Calculations on Pt7NiGe4 in C2/m with SevenNet-l3i5 (machine-learned potential) yield a V/N of 15.4 Å³ per atom.
Calculations on C14H12N2O4 in P-1 with HSE06+D3 (remark: doubtful: the cell may not be fully relaxed) yield a calculated smallest valence-to-conduction band gap at the same k-point of 4.214 eV and a directional harmonic mean hole mass ⟨1/m_h*⟩⁻¹ of 5.214 m₀.
With GGA-PBEsol, we obtain for V5Rh6Ni in Immm a density of states within about 0.4 eV of the Fermi energy of 0.984 states/eV per atom.
Calculations on Cs2NiBrCl5 in I4mm (biaxial ε_∥ = +2.4%, (001) plane) with r²SCAN yield a V/N of 30.9 Å³ per atom.
With HSE, we obtain for Co3AgAl4 in P4/mmm (remark: doubtful: the k-mesh, or the interpolation on it, may be too coarse) a density of states within about 0.2 eV of the Fermi energy of 0.267 states/eV per atom.
Calculations on Fe4Mn8In3Ga in Pm-3m with GGA-PBEsol yield a formation energy of 0.20 eV/atom.
With SevenNet-l3i5 (machine-learned potential), we obtain for InGaMgS4 in R3m an elastic constant C44 of 22.03 GPa, a polycrystalline Poisson's ratio ν (Hill average) of 0.380, a longitudinal wave speed c_L in a polycrystal of 4.935 km/s, a speed of sound (shear waves, polycrystal) of 2.173 km/s and a Debye temperature derived from elastic moduli of 260.1 K.
With PBEsol+DMFT, we obtain for CaMgCo2Si2 in P-3m1 (3 GPa) a calculated E_gap of 0.00 eV.
With MS-B86bl, we obtain for rock-salt TaC in Fm-3m (-2.4% biaxial strain in the (111) plane) a V/N of 10.7 Å³ per atom. Experimentally, unstrained TaC (Fm-3m) has a volume of 11.04 Å³/atom (diffraction).
With BEEF-vdW, we obtain for Fe3Cu in Pm-3m a net spin moment of 1.92 μB per atom.
Calculations on KBrI6 in C2/m with SevenNet-l3i5+D3(BJ) (machine-learned potential) (remark: without LO-TO splitting) yield a highest optical phonon frequency at Γ of 178 1/cm.
Calculations on IrCo2 in Fd-3m with GGA-PBEsol yield a density of states within about 0.2 eV of the Fermi energy of 1.466 states/eV per atom, a spin polarization around the Fermi energy of -52.18 %, an isotropic shear modulus μ (Hill approximation) of 94.80 GPa, a VRH-averaged elastic modulus E of 254.9 GPa, an elastic constant C11 of 391.7 GPa and an elastic constant C12 of 213.2 GPa.